First-principles data

According to HSE06@PBE, CdZnCl₄ (C2/m) ([010]–[001] shear strain: +1.5%) has a calculated Eg of 5.0 eV.

At the GW (G0W0@PBE) level, TeO₃ (R-3c) (15 GPa) shows a calculated Eg of 3.2 eV. Experiment gives TeO3 (VF3-type rhombohedral (phase I, beta-TeO3), R-3c) at ambient pressure a band gap of 3.25 eV (powder).

At the DFT (r2SCAN) level, Ga₃AlP₄ (P3m1) shows a calculated Eg of 1.8 eV.

According to revTPSS, LiNbSe3 (R-3c) has a calculated Eg of 0.0 eV.

At the DFT (PBE) level, hexagonal GaN shows a calculated Eg of 1.7 eV. Experimentally, it has a band gap of 3.4 eV (wurtzite, at Γ).

At the DFT (r2SCAN) level, Nb₂MnCoSb₂ (R3m) shows a calculated Eg of 0.4 eV.

According to HSE06@PBE, MgPbCl₂Br₂ (Cm) (with the lattice vectors of MgCdCl₂Br₂) has a calculated Eg of 3.5 eV.

According to DFT (LDA), Fe5Co4Pd (P4/mmm) has a calculated Eg of 0.0 eV.

At the hybrid DFT (HSE06) level, Ga₃Al₃Sb₃Bi₂As (Cm) (4.5 GPa) shows a calculated Eg of 1.1 eV.

According to DFT (LDA), Heusler ZrCu₂Al (Fm-3m) has a calculated Eg of 0.0 eV.

At the DFT (PBEsol) level, V4Ag5 (I4/mmm) shows a calculated Eg of 0.0 eV.

At the DFT (r2SCAN) level, WS (P-6m2) shows a calculated Eg of 0.0 eV.